We ran r2SCAN on TaOTe in Pmn21 (at 5 GPa) and found that its DOS within ~0.2 eV of EF is 0.565 states/eV per atom.
When Ni2GeSi in Pmn21 (+2% biaxial strain in the (001) plane) is calculated with LDA, the DOS within ~0.2 eV of EF is 0.268 states/eV per atom.
When palladium silicide in #225 is calculated with r2SCAN, the DOS within ~0.2 eV of EF is 0.562 states/eV per atom and the average electron speed at the Fermi level is 5.969 10⁵ m/s.
When zirconium ditelluride in #194 is calculated with PBE+D2 (remark: doubtful), the DOS within ~0.2 eV of EF is 0.312 states/eV per atom.
When NiAs-type nickel bismuthide in #194 (+2% uniaxial strain along [0001]) is calculated with optB88-vdW, the DOS within ~0.2 eV of EF is 0.655 states/eV per atom, the average electron speed at the Fermi level is 6.152 10⁵ m/s, the total energy per atom referenced to zero strain is 1.453 meV/atom and the uniaxial normal stress (compression negative) is 1.165 GPa.
We ran revPBE on titanium molybdenum nitride (TiMoN2) in #164 (remark: doubtful: the k-mesh, or the interpolation on it, may be too coarse) and found that its DOS within ~0.2 eV of EF is 0.275 states/eV per atom.
When Hf3Zr in Pmm2 (at 1 GPa) is calculated with PBE, the DOS within ~0.2 eV of EF is 0.811 states/eV per atom and the average electron speed at the Fermi level is 3.313 10⁵ m/s.
When cesium lanthanum titanium telluride (CsLaTi2Te6) in #187 is calculated with LDA, the DOS within ~0.2 eV of EF is 0.522 states/eV per atom.
When hafnium niobium chromium nitride (Hf2NbCr2N5) in #160 is calculated with PBE, the DOS within ~0.2 eV of EF is 0.316 states/eV per atom, the spin polarization near EF is -4.51 % and the highest spin magnetic moment among all atomic sites is 2.189 μB.
When GeNiPtSi in #6 is calculated with PBEsol, the DOS within ~0.2 eV of EF is 0.363 states/eV per atom.
When PbSi4Ge5 in I-4m2 (-2% biaxial strain in the (001) plane) is calculated with PBE, the DOS within ~0.2 eV of EF is 0.125 states/eV per atom, the total energy per atom referenced to zero strain is 7.447 meV/atom and the mean in-plane stress (negative in compression) is -2.424 GPa.
When Au2Ag3Pd3 in P4mm is calculated with PBEsol (remark: doubtful), the DOS within ~0.2 eV of EF is 0.395 states/eV per atom.
When alpha-tantalum metal is calculated with PBEsol, the DOS within ~0.2 eV of EF is 1.301 states/eV per atom and the average electron speed at the Fermi level is 6.161 10⁵ m/s.
We ran PBEsol on cubic perovskite CaO3V and found that its DOS within ~0.2 eV of EF is 0.315 states/eV per atom, its spin polarization near EF is 13.98 % and its highest spin magnetic moment among all atomic sites is 0.303 μB.
We ran PBE+D3(BJ) on In2NAs in P-4m2 and found that its DOS within ~0.2 eV of EF is 0.141 states/eV per atom.
When LaRu2Ge2 in I4/mmm (at 8 GPa) is calculated with LDA, the DOS within ~0.2 eV of EF is 0.452 states/eV per atom.
We ran PBEsol on gold diantimonide in #225 (remark: doubtful) and found that its DOS within ~0.2 eV of EF is 0.319 states/eV per atom and its average electron speed at the Fermi level is 11.26 10⁵ m/s.
We ran PBEsol on NbMo intermetallic in #166 and found that its DOS within ~0.2 eV of EF is 0.899 states/eV per atom, its average electron speed at the Fermi level is 5.855 10⁵ m/s and its energy relative to the P2/m phase is 338.7 meV/atom.
When NaAg2 in Fd-3m is calculated with LDA, the DOS within ~0.2 eV of EF is 0.262 states/eV per atom, the Hill shear modulus is 31.96 GPa, the Young's modulus E in the Hill approximation is 82.75 GPa, the elastic constant C11 is 97.51 GPa, the elastic constant C12 is 51.96 GPa and the elastic constant C44 is 40.11 GPa.
We ran revPBE on VNbC2 in P-6m2 (-1% biaxial strain in the (0001) plane) and found that its DOS within ~0.2 eV of EF is 0.572 states/eV per atom, its average electron speed at the Fermi level is 3.643 10⁵ m/s, its total energy per atom referenced to zero strain is 3.170 meV/atom and its mean in-plane stress (negative in compression) is -4.725 GPa.
When ZrNbN2 in P-6m2 (+3% biaxial strain in the (0001) plane, other dimensions held) is calculated with PBE, the DOS within ~0.2 eV of EF is 0.484 states/eV per atom, the average electron speed at the Fermi level is 3.873 10⁵ m/s, the total energy per atom referenced to zero strain is 40.37 meV/atom and the mean in-plane stress (negative in compression) is 17.59 GPa.
When hafnium rhodium germanide (HfRhGe) in #189 (-1% biaxial strain in the (0001) plane) is calculated with SCAN, the DOS within ~0.2 eV of EF is 0.533 states/eV per atom.
We ran AM05 on L10 NiPt in P4/mmm and found that its DOS within ~0.2 eV of EF is 1.490 states/eV per atom, its average electron speed at the Fermi level is 3.160 10⁵ m/s, its spin polarization near EF is -52.32 % and its highest spin magnetic moment among all atomic sites is 0.767 μB. Measurements on Ni0.5Pt0.5 (alloy, Fm-3m) find an ordered moment of 0.28 μB (for Ni, magnetic diffuse neutron scattering).
When niobium molybdenum oxide (NbMoO4) in #65 (at 2 GPa) is calculated with PBEsol, the DOS within ~0.2 eV of EF is 0.559 states/eV per atom.